Crystal	Symmetry	Case	Functional	Remark	Average volume per atom [Å^3/atom]	lab value
InGa5N6	P2/m	-	WC	-	10.1	-
δ-ZrH2	Fm-3m	-	rev-vdW-DF2	-	9.1	ZrH2 (I4/mmm): volume = 9.09 Å³/atom (diffraction)
Zn3STe2	P3m1	-	Stillinger-Weber (force field)	-	25.5	-
MgGeN2	R3m	-1% biaxial strain in the (0001) plane	PET-OMAD-S (machine-learned potential)	-	11.8	-
rock-salt YbSe	Fm-3m	-	PBEsol	doubtful	24.3	volume = 26.09 Å³/atom (diffraction)
ScInN2	P3m1	-1% biaxial strain in the (0001) plane	PET-OMAD-S (machine-learned potential)	-	14.6	-
HfK2F6	C2/c	-	PBEsol	-	14.1	-
Ni2FeO3	P-3m1	-	PBEsol	not the ground state	9.1	-
PdZrSi2	Pmn2_1	-	PET-OMat-S (machine-learned potential)	-	15.9	-
InY2N3	P-3m1	+2% uniaxial strain along [0001]	LDA	-	13.6	-
SnGe4S2Se3	R3m	-	PBE	-	23.7	-
Au2Mn	I4/mmm	-	optB88-vdW	-	17.0	-
YSbO4	I4_1/amd	-	MACE-MPA-0 (machine-learned potential)	-	15.2	-
MoSiC2	P3m1	+3% biaxial strain in the (10-10) plane	PET-MAD-S 1.6 (machine-learned potential)	-	12.0	-
In4CdAs4S	R3m	-	r2SCAN	-	28.0	-
MoC	P6_3/mmc	-	PBE	-	10.5	-
NiMoHf	Imma	-	PBEsol	-	15.5	-
In6CrO12	R-3	-	PET-OMAD-S (machine-learned potential)	-	12.0	-
Nb2TiHfN4	P2/m	-	PBEsol	-	10.4	-
HgCdTe2	P3m1	-	PBEsol	-	34.5	-
SnTiBa2O6	P4/mmm	+1% uniaxial strain along [001]	PET-MAD-S 1.6 (machine-learned potential)	-	13.5	-
TaTiSi2	P-6m2	-2.4% biaxial strain in the (010) plane	PET-OMAD-S (machine-learned potential)	-	15.1	-
Pb2SSe	Amm2	-	rVV10	-	28.4	-
Nb2WC3	P-3m1	-2% biaxial strain in the (0001) plane	PET-OMAD-S (machine-learned potential)	-	10.6	-
ZrHf	P-6m2	-	PBEsol	-	22.0	-
Si5C3	P-43m	-	PBE	-	12.7	-
Al2InScN4	P3m1	-	PET-OMAD-S (machine-learned potential)	-	12.6	-
Cd2STe	R3m	-	PBE	-	31.2	-
Al2CoZr6	P-62m	+1.5% uniaxial strain along [11-20]	PET-OMat-S (machine-learned potential)	-	20.4	-
SiGe3O8	Immm	-	PET-OMat-S (machine-learned potential)	-	9.3	-
Al3InZn2O8	Cm	-	MACE-MPA-0 (machine-learned potential)	-	10.8	-
TiSiC2	R3m	+0.75% biaxial strain in the (0001) plane	PET-OMat-S+D3(BJ) (machine-learned potential)	-	11.8	-